[PBEsol] Cd2Hg2MgTe5 (Imm2, orthorhombic), +1.5% isotropic strain within the (001) plane (remark: doubtful: the gap is so narrow that the bands may be inverted): orientationally averaged effective hole mass (harmonic average) = 0.079 m_0
[GW (G0W0 from r2SCAN)] Bi2Ge2Te5, two-dimensional structure: theoretical direct gap E_g,dir = 1.178 eV
[HSE06] MgPt2 (Fd-3m, cubic), cell parameters taken from MgNi2: theoretical energy gap = 0.00 eV
[HSE06] TiNbAs (P4/nmm), on the lattice of TiNbSb: theoretical energy gap = 0.00 eV
[rVV10] Ag2NbTa3W2 (Pmm2, orthorhombic): D(E) averaged from about 0.2 eV below to about 0.2 eV above E_F = 0.849 states/eV per atom
[LDA] Cl2F3ISi (Cmce, orthorhombic), at 0.5 gigapascals: orientationally averaged effective hole mass (harmonic average) = 1.273 m_0
[PBEsol] Cu2Ga3Zn3 (R32, rhombohedral): ρ = 7.765 g/cm³, average nearest-neighbor distance ⟨d_NN⟩ = 2.493 angstrom, lattice parameter along the a axis = 6.859 angstrom, c-axis length = 8.383 angstrom, average distance from the Cu site to its 12 nearest neighbors = 2.710 angstrom
[r²SCAN] NiAs-type barium oxide (P63/mmc, hexagonal): mean atomic volume = 20.5 Å³/atom
[optPBE-vdW] cubic Laves phase Co2Y (remark: doubtful: the cell isn't fully relaxed): magnetic moment per atom = 0.55 Bohr magnetons per atom [measured: Co2Y (amorphous): saturation moment per atom 1.07 μB (approximate, moment per Co atom)]
[r2SCAN+SOC] LuZrInAl (P4mm), on the lattice of HfZrInAl: D(E) averaged from about 0.2 eV below to about 0.2 eV above E_F = 0.801 states/eV per atom, average Fermi velocity = 3.336 10⁵ m/s
[HSE06] Cu2ZnSnSe2Te2 (C2): theoretical energy gap = 0.58 eV
[PET-OMAD-S (machine-learned potential)] In6WO12 (R-3), +3.6% shear strain between [1-100] and [0001]: E_strained − E_unstrained = 3.790 meV/atom, shearing stress (τ) = 2.728 GPa
[MACE-MPA-0+D3(BJ) (machine-learned potential)] α-quartz silica: E_f = -3.00 eV per atom [measured: formation enthalpy -910.6 kJ/mol (298.15 K, CODATA key value)]
[PBEsol] CoGeRe (P-62m, hexagonal), cell parameters taken from MnCoGe: elastic modulus C44 = 150.8 GPa, maximum spin magnetic moment on a single atom = 0.223 Bohr magnetons
[PBEsol] As8CdLa4Zn (I-42m, tetragonal), ε = +1.5% along [100], all other strain components zero: theoretical energy gap = 0.00 eV
[PBEsol] CoH6LiNa2 (P-3m1, trigonal): Hill-averaged shear modulus G_H = 16.19 GPa, aggregate Young's modulus Y (VRH) = 38.80 GPa, elastic modulus C11 = 56.82 GPa, elastic modulus C12 = 11.62 GPa, elastic modulus C13 = -3.53 GPa
[r²SCAN] Ca2O6TaZr (R3, rhombohedral): mean atomic volume = 12.8 Å³/atom
[HSE06] Al3As3BSb (Amm2, orthorhombic), cell parameters taken from Al3BP3Sb: theoretical energy gap = 1.26 eV
[r²SCAN] RbIrF6 (R-3m) (remark: doubtful: two programs disagree under PBEsol): R(589 nm) = 8.554 %, refractive index at 589 nm = 1.827, refractive index at 193 nm = 2.017, extinction coefficient κ (λ = 193 nm) = 0.045
[rev-vdW-DF2] Ga2Mn2S5 (P-3m1, trigonal), spin-unpolarized: D(E) averaged from about 0.4 eV below to about 0.4 eV above E_F = 0.585 states/eV per atom, total energy relative to the ferromagnetically initialized calculation = 591.9 meV per Mn atom
[PBEsol] AgAlKS4Tl (I-4, tetragonal): orientationally averaged effective hole mass (harmonic average) = 1.201 m_0
[LDA] FeMgSe (P-3m1, trigonal): magnetic moment per atom = 0.76 Bohr magnetons per atom
[mBEEF] KLiAuAs (R3m), on the lattice of KLiTlAs: D(E) averaged from about 0.2 eV below to about 0.2 eV above E_F = 0.159 states/eV per atom, average Fermi velocity = 4.830 10⁵ m/s
[HISS] CrN4Ti4 (I4/m, tetragonal), +1.2% isotropic strain within the (001) plane: D(E) averaged from about 0.2 eV below to about 0.2 eV above E_F = 0.298 states/eV per atom, spin polarization P close to the Fermi level = 4.54 %, maximum spin magnetic moment on a single atom = 2.935 Bohr magnetons
[r²SCAN] GaIn3Te4 (Pmmm, orthorhombic), -1.6% strain applied along the [010] axis: theoretical energy gap = 0.00 eV
[MACE-MPA-0 (machine-learned potential)] Au5In2Ni (Pmm2, orthorhombic) (remark: without LO-TO splitting): ω_max(Γ) = 141 cm⁻¹
[rev-vdW-DF2] O1-nickel dioxide, C2/m starting geometry: elastic modulus C33 = 39.63 GPa, elastic modulus C44 = 11.06 GPa, E − E(P-3m1) = 0.01 meV/atom, Poisson's ratio (Hill) = 0.245
[LDA] CaCl5Ti (C2/c, monoclinic): maximum spin magnetic moment on a single atom = 0.877 Bohr magnetons
[HSE06+D3] C6H7N3OS (P21/c, monoclinic): shortest O–neighbor distance in the first coordination shell = 1.250 angstrom, longest center-to-vertex distance in the O coordination polyhedron = 1.250 angstrom
[r²SCAN] NbW5 (P4/mmm, tetragonal): ρ = 17.24 g/cm³, average nearest-neighbor distance ⟨d_NN⟩ = 2.755 angstrom, lattice parameter along the a axis = 3.187 angstrom, c-axis length = 9.601 angstrom, average distance from the Nb site to its 8 nearest neighbors = 2.789 angstrom
[SCAN] AcLi2NaP2 (P-3m1, trigonal): orientationally averaged effective hole mass (harmonic average) = 0.465 m_0, median energy of optical excitations = 4.366 eV
[HSE06] BGa2InSb4 (R3m, rhombohedral), at 2 gigapascals: mean atomic volume = 26.6 Å³/atom